First-principles data

* NbW (Cmmm, #65), uniaxially strained by -0.75% along [010]: PBEsol (remark: without LO-TO splitting) highest phonon wavenumber at q = 0 (without LO–TO splitting) 236 cm-1
* Ge3Si (P-4m2), -1% biaxial strain in the (100) plane: rVV10 (remark: without LO-TO splitting) highest phonon wavenumber at q = 0 (without LO–TO splitting) 383 cm-1
* GaAlSb2 (P-4m2, #115), uniaxially strained by +3% along [110]: TPSS (remark: without LO-TO splitting) highest phonon wavenumber at q = 0 (without LO–TO splitting) 313 cm-1
* ScPO4 (I-4, #82), (001) biaxial strain, ε = +0.8%: PBE (remark: without LO-TO splitting) highest phonon wavenumber at q = 0 (without LO–TO splitting) 1056 cm-1
* B2NP (P-6m2, #187): rev-vdW-DF2 (remark: without LO-TO splitting) highest phonon wavenumber at q = 0 (without LO–TO splitting) 1331 cm-1
* FeOCl-type TiNBr, +1.5% (001) biaxial strain, out-of-plane dimension fixed: PBE+D3(BJ) (remark: without LO-TO splitting) highest phonon wavenumber at q = 0 (without LO–TO splitting) 607 cm-1
* hcp Ag (P6_3/mmc, #194), (0001) biaxial strain, ε = +1.5%: SCC-DFTB (tight binding) (remark: without LO-TO splitting) highest phonon wavenumber at q = 0 (without LO–TO splitting) 103 cm-1
* cubic CsO4Cl, +2.4% (001) biaxial strain, out-of-plane dimension fixed: PBE (remark: without LO-TO splitting) highest phonon wavenumber at q = 0 (without LO–TO splitting) 1011 cm-1
* L12 PtNi3 (Pm-3m): CHGNet 0.3.0 (machine-learned potential) (remark: without LO-TO splitting) highest phonon wavenumber at q = 0 (without LO–TO splitting) 202 cm-1
* orthorhombic perovskite BaTiO3: PBE (remark: without LO-TO splitting) highest phonon wavenumber at q = 0 (without LO–TO splitting) 542 cm-1 [experiment: highest zone-centre phonon = 532 cm⁻¹ (Raman scattering)]
* CoAgCu3 (I4mm): PET-OMat-S (machine-learned potential) (remark: without LO-TO splitting) highest phonon wavenumber at q = 0 (without LO–TO splitting) 246 cm-1
* Na2ScBiSb (P4/nmm, #129): PET-OMat-S (machine-learned potential) (remark: without LO-TO splitting) highest phonon wavenumber at q = 0 (without LO–TO splitting) 191 cm-1